r²SCAN+rVV10 predicts that substitutional zirconium on the niobium site (Zr_Nb) in tetragonal HfNbMn2 [P4/mmm, #123] (1 out of 8) has a N(E) within ~0.4 eV of E_F of 0.784 states/eV per atom, a near-E_F spin polarization of -56.28 % and a maximum local spin moment of 0.726 μB. DFT-LDA predicts that a (100)-oriented orthorhombic Pt2Al surface [Pnma, #62] (10.8 Å thick layer) (remark: doubtful: it includes the strain energy of another functional's geometry) has a surface formation energy of 2.24 J m⁻². HSE gives Co substituting for Sn in 2H-SnS2 [P-3m1] (1 in 9) a calculated maximum bandgap in the neighbourhood of the Fermi energy of 1.775 eV and a calculated energy gap between occupied and unoccupied states of 0.000 eV. Measurements on undoped SnS2 (CdI2 type, berndtite, P-3m1) find a band gap of 2.2 eV. GGA-PBEsol predicts that substitutional silver on the titanium site (Ag_Ti) in titanium dioxide-II [Pbcn, #60] (dopant: Ag, 25%) (remark: doubtful: the moment doesn't fit the electron count, so bands are partly filled on this k-mesh) has a cell spin magnetic moment of 0.693 μB and a maximum local spin moment of 0.219 μB. r²SCAN+D3(BJ) gives rhombohedral ZnIn2S4 (zinc indium sulfide) [R3m, #160] a lattice parameter a of 3.873 Å, a c of 73.27 Å, a D_calc of 4.429 g/cm^3, a mean nearest-neighbour distance of 2.436 Å and a mean layer spacing of 12.21 Å. As measured, ZnIn2S4 (R3m) has a = 3.87, c = 74.15 Å (diffraction). As measured, ZnIn2S4 (layered hexagonal) has a density of 4.38 g/cm³. r²SCAN predicts that a neutral lithium interstitial defect (Li_i) in orthorhombic ordered In0.875Al0.125P [Fmm2, #42] (32-site supercell) has a calculated maximum bandgap in the neighbourhood of the Fermi energy of 1.333 eV and a calculated energy gap between occupied and unoccupied states of 0.000 eV. DFT-LDA predicts that substitutional antimony on the bismuth site (Sb_Bi) in tetragonal Mg2InBi [P4/mmm, #123] (1 out of 8) (remark: doubtful: it includes the strain energy of another functional's geometry) has a ΔE_sub of -0.16 eV. r²SCAN predicts that neutral arsenic on the phosphorus site (As_P) (site 1 of 6) in monoclinic ordered Ga0.375Al0.625P0.75As0.25 [Pm, #6] (32-site supercell) has a calculated maximum bandgap in the neighbourhood of the Fermi energy of 1.687 eV and a calculated energy gap between occupied and unoccupied states of 1.687 eV. AM05 predicts that substitutional phosphorus on the oxygen site (P_O) (next to 1 Te) in gamma-tellurium dioxide (dopant: P, 12.5%) has a cell spin magnetic moment of 1 μB and a maximum local spin moment of 0.218 μB. r²SCAN predicts that CaAg2Cu9 [C2/m] has a N(E) within ~0.4 eV of E_F of 0.314 states/eV per atom. SevenNet-0 (machine-learned potential) gives a neutral missing oxygen atom (v_O) (site 2 of 2) in rhombohedral Mg2AlBiO6 [R3, #146] (40 atoms per supercell, pure elements as reference) a defect formation enthalpy ΔH_f of 1.39 eV. DFT-LDA gives the (11-20) surface of BaAlSnH [P3m1] (9.1 Å film) an ionization potential of 4.07 eV. AM05 predicts that the (100) surface of ScGeTe [P4/nmm] (17.2 Å film) (remark: doubtful: it includes the strain energy of another functional's geometry) has a surface formation energy of 1.05 J m⁻². r²SCAN gives substitutional silver on the magnesium site (Ag_Mg) (site 1 of 2) in beta-magnesium molybdate [C2/m, #12] (1 out of 4) a ΔE_sub of 6.84 eV. HSE gives a (101)-oriented tetragonal NbPt3Al2 surface [P4/mmm, #123] (10.9 Å thick layer) a N(E) within ~0.2 eV of E_F of 0.345 states/eV per atom. AM05 predicts that a (11-20)-oriented rhombohedral LaFeSi2 surface [R-3m, #166] (7.8 Å thick layer) (remark: doubtful) has a N(E) within ~0.2 eV of E_F of 0.849 states/eV per atom, a near-E_F spin polarization of -3.06 % and a maximum local spin moment of 1.957 μB. HSE gives substitutional bromine on the selenium site (Br_Se) (site 3 of 3) in monoclinic ordered Cd0.4Hg0.6Se0.6Te0.4 [Cm, #8] (1 out of 9) (remark: doubtful) a ΔE_sub of -0.14 eV. r²SCAN+SOC gives the (001) surface of Ti5TaRu6 [Immm] (6.5 Å film) a WF of 4.60 eV. HSE predicts that a neutral oxygen interstitial defect (O_i) in cubic Ni4CuIn [F-43m, #216] (24-site supercell) (remark: not the ground state; doubtful) has a N(E) within ~0.4 eV of E_F of 0.536 states/eV per atom. rVV10+SOC predicts that 6R-TaSe2 [R3m] has a N(E) within ~0.4 eV of E_F of 0.573 states/eV per atom. GGA-PBEsol gives a (110)-oriented tetragonal IrCoGe2 surface [P4/mmm, #123] (4.1 Å thick layer) a WF of 4.99 eV. PET-OMat-S (machine-learned potential) gives a (110)-oriented tetragonal CoPtNi2Al4 surface [P4mm, #99] (6.1 Å thick layer) a surface formation energy of 1.54 J m⁻². DFT-LDA gives a neutral missing magnesium atom (v_Mg) in cubic MgRh2Al [Fm-3m, #225] (32-site supercell) a N(E) within ~0.4 eV of E_F of 0.433 states/eV per atom. HSE predicts that substitutional tantalum on the tungsten site (Ta_W) in orthorhombic Sr2CaWN4 [Pmn21, #31] (1 out of 4) has a ΔE_sub of 0.70 eV.